DFT results

| crystal | symmetry | case | functional | computed direct gap Eg,dir [eV] | lab value |
|---|---|---|---|---|---|
| Hf2ZrSe6 | C2/m | sheet, 1 layer | PBE0@PBE | 2.134 | - |
| CdH2O2 | P-3m1, trigonal | - | HSE06@PBE | 3.737 | - |
| Ga2AlN3 | P3m1 | (11-20) surface, 6.3 Å film | HSE06@PBE | 3.236 | Ga2AlN3 (alloy, P63mc): band gap = 4.09 eV (film, photoluminescence peak) |
| Al2GaP2As | Imm2, orthorhombic | - | r2SCAN | 1.935 | - |
| (1 1 0) SnS2 surface | I-42d, tetragonal | 10.9 Å thick film | rVV10 | 1.416 | bulk SnS2 (P-3m1): smallest direct gap = 2.88 eV (optical measurement) |
| ordered Na2S0.5Se0.5 | P4/mmm, tetragonal | - | r2SCAN | 2.858 | - |
| α-SnO | P4/nmm, tetragonal | sheet, N = 4 layers | LDA | 1.737 | bulk SnO (P4/nmm): smallest direct gap = 2.5 eV |
| GeSb2Se4 | R3m | sheet, 1 layer | HSE06 | 0.634 | - |
| scotlandite (PbSO3) | - | (0 1 0)-oriented surface, 5.3 Å thick film | HSE06@PBE | 4.522 | - |
| InGaAlAs3 | P3m1 | (11-20) surface, 6.2 Å film | HSE06 | 1.294 | - |
| MgAgAs-type PtTiGe | - | - | r2SCAN | 1.981 | - |
| (0 0 1) gamma-TeO2 surface | P212121, orthorhombic | 8.8 Å thick film | PBE | 2.987 | bulk TeO2 (alpha-TeO2 (paratellurite), P41212): smallest direct gap = 3.79 eV (powder, diffuse reflectance spectroscopy) |
| chalcopyrite CuInSe2 | I-42d | (110) surface, 4.1 Å film | LDA | 1.417 | bulk CuInSe2 (chalcopyrite, I-42d): band gap = 1.02 eV |
| ordered InTe0.5Se0.5 | P3m1, trigonal | sheet, N = 3 layers | LDA | 0.558 | - |
| Sn3SiS8 | C2/m | sheet, 2 layers | HSE06@PBE | 2.004 | - |
| (0 1 0) InAl2AsBi2 surface | Cm, monoclinic | 8.9 Å thick film | PBE | 0.726 | - |